Calculated properties

| Crystal | Symmetry | Case | Method | Remark | Result | expt. |
|---|---|---|---|---|---|---|
| Hg2NBr | R3m | - | PET-OMat-S+D3(BJ) (machine-learned potential) | - | volume 24.1 Å³ per atom | - |
| HgZn3Se2Te2 | P3m1 | +3% biaxial strain in the (0001) plane | PET-OMAD-S (machine-learned potential) | - | volume 27.7 Å³ per atom | - |
| Ni$_8$CO | P4/mmm | moments aligned ferromagnetically | PBEsol | - | enthalpy of formation 0.05 eV/atom | - |
| moissanite-6H (silicon carbide) | - | initial symmetry P63mc, configuration 2 | Tersoff (force field) | - | volume 10.1 Å³ per atom | volume 10.36 Å³/atom (6-layer polytype, diffraction) |
| Mn$_3$CoNi$_8$ | P4/mmm | +3.38% [001]/[100] shear strain | LDA | - | nearest-neighbor distance averaged over all atoms 2.399 angstrom; shortest Mn–neighbor distance in the first coordination shell 2.394 angstrom; longest Mn–neighbour distance in the first coordination sphere 2.493 angstrom | - |
| Ta4CoNi3Si4 | Pm | - | WC | doubtful: the average over energy may be far from the value at the Fermi level itself, and can even change the other way | density of electronic states g(E) within roughly 0.4 eV on either side of the Fermi level 0.587 states/eV per atom | - |
| NaAlO$_2$ (sodium aluminate) | Fd-3m | - | PET-MAD-S 1.6 (machine-learned potential) | - | volume 15.7 Å³ per atom | - |
| NbMoCSi | P3m1 | - | PBE | - | density of electronic states g(E) within roughly 0.2 eV on either side of the Fermi level 0.702 states/eV per atom; mean magnitude of the group velocity on the Fermi surface 2.733 10⁵ m/s | - |